Computed values

A (331) slab of Heusler Co2TiGe was studied in r2SCAN, where its vacuum work function equals 3.9 eV. V3SCl7 in P3m1 (temperature: 300) was studied in HSE06+D3, where its 4-phonon scattering normalised by total scattering for heat-transporting modes at room temperature (phonon Boltzmann equation, HSE06 hybrid DFT) equals 6.3 % and its Λ_50 at room temperature (phonon BTE, HSE06) equals 37.3 nm. Mn2CoGa in Imm2 was studied in r2SCAN, where its imaginary part of the interband dielectric function averaged over 800–2500 nm equals 28.5, its mean absorption cross section per unit volume of a small sphere in water at wavelengths from 700 to 1350 nm equals 3.8 μm² per μm³ and its mean absorption cross section per unit volume of a small sphere in water at wavelengths from 400 to 700 nm equals 11.4 μm² per μm³. orthorhombic ε-gallium(III) oxide was studied in r2SCAN with the gap of HSE06, with independent particles, where its largest principal refractive index at 450 nm equals 1.95. Within r2SCAN, TiCd in P4/nmm is found to have an atomic volume of 19 Å3/atom. Measurements on it find a volume of 18.88 Å³/atom (diffraction). SnGe4Te4Se in R3m was studied in HSE06, where its calculated band gap equals 0.8 eV. Within Boltzmann equation in r2SCAN, with Mg's mass set to 112.4, MgMnTe2 in P-4m2 (temperature: 300, mass of: Mg, mass: 112.4) (remark: without scattering by spins) is found to have a phonon thermal conductivity along the b axis at room temperature from r²SCAN Boltzmann transport calculations with the mass of one atomic species modified of 7.71 W m-1 K-1 and a κ_ph ∥ c (300 K, phonon BTE, DFT-r2SCAN, modified mass for one element) of 8.05 W m-1 K-1. DyCd2 in P6/mmm was studied in phonons alone in r2SCAN, at 300 K, where its electron mean free path λ at room temperature (r2SCAN, with any SOC correction) equals 4.7 nm and its ρ_ph(300 K) equals 29.03 μΩ-cm. rock-salt mercury telluride was studied in r2SCAN+rVV10, where its atomic volume equals 28 Å3/atom. As measured, HgTe (F-43m) has a volume of 33.85 Å³/atom (diffraction). Ta2Fe3Ga in P6_3/mmc was studied in r2SCAN, where its atomic volume equals 14 Å3/atom. L21 Pd2HfIn was studied in LDA, where its shear modulus G equals 39 GPa and its E equals 109 GPa. CaZrV2O8 in I-4m2 was studied in r2SCAN (remark: without LO-TO splitting), where its ω_max(Γ) equals 921 1/cm. Within HSE06, cubic tin dioxide in Pa-3 is found to have an E_f of -1.6 eV atom⁻¹. In experiments on SnO2 (rutile, P42/mnm), the formation enthalpy is -138.8 kcal/mol. Na2PdC2 in P-3m1 was studied in HSE06, where its atomic volume equals 18 Å3/atom. Within ensemble Monte Carlo (on r2SCAN's valleys corrected by HSE06), tetragonal silver thiogallate is found to have an average electron velocity over the first 50 nm at 100 kV/cm of 2.59 10⁷ cm/s and a drift velocity of electrons in an electric field of 100 kV/cm of 1.31 10⁷ cm/s. Within HSE06, Cs2Bi2O5 in Imma is found to have an atomic volume of 19 Å3/atom. Within r2SCAN with independent particles and HSE06's gap, at 589 nm, thortveitite-type scandium disilicate (gap: HSE06, wavelength: 589, thickness: 500) is found to have a n at 589 nm (for ħω < direct E_g) of 1.776 and a birefringence at 589 nm (if below the direct band gap) of 0.062. A (01-15) slab of Li2Cd2O3 in R-3m was studied in r2SCAN, where its specific surface energy equals 0.7 J/m2. Within Boltzmann equation in r2SCAN+rVV10, MgBe2Te3 in Imm2 (temperature: 300) is found to have a direction-averaged lattice thermal conductivity κ_L at room temperature from dispersion-corrected r2SCAN of 21.9 W m-1 K-1, a r2SCAN BTE phonon thermal conductivity κ_ph in the direction of poorest heat conduction at room temperature of 18.46 W m-1 K-1, a highest-to-lowest directional ratio of lattice thermal conductivity κ_l at room temperature obtained by solving the BTE with r2SCAN force constants of 1.50, a mean phonon Γ/ω at room temperature (r2SCAN BTE) of 0.51 % and a proportion of κ_L due to wave-like phonon tunnelling at room temperature (Boltzmann equation, r2SCAN) of 0.40 %. Within DD-r2SCANH with spin-orbit coupling, Zr3WN6 in Ia-3 is found to have an offset of the lowest direct gap above the band gap computed with DD-r²SCANH of 0.00 eV. Within r2SCAN, NiAs-type titanium monoantimonide is found to have a ρ × λ of 18.0 10⁻¹⁶ Ω m², a product of bulk resistivity and mean free path along the most favourable axis of 10.2 10⁻¹⁶ Ω m², a worst-axis ρλ product of 29.0 10⁻¹⁶ Ω m² and a charge-current spin polarization P_j (majority spin positive) of 0.00 %. Within r2SCAN, La2Zr2O5Se2 in I4/mmm is found to have an atomic volume of 19 Å3/atom. The (112) surface of reidite (ZrSiO4) in I41/a was studied in r2SCAN+rVV10, where its specific surface energy equals 1.7 J/m2. Within r2SCAN, MgZr2Rh3 in P-3m1 is found to have a ρ of 8.50 g/cm3, an E_compound − E_competing phases of 21 meV per atom, an energy of cohesion of 5.74 eV atom⁻¹ and a Fermi-level density of states of 0.68 per eV per atom.